Calculations on ideal beta-cristobalite GeO2 (Fd-3m) with RS-DDH yield a calculated energy gap of 7.66 eV. When GeO2 (rutile, P42/mnm) is measured, the band gap is 4.68 eV (10 K, optical absorption).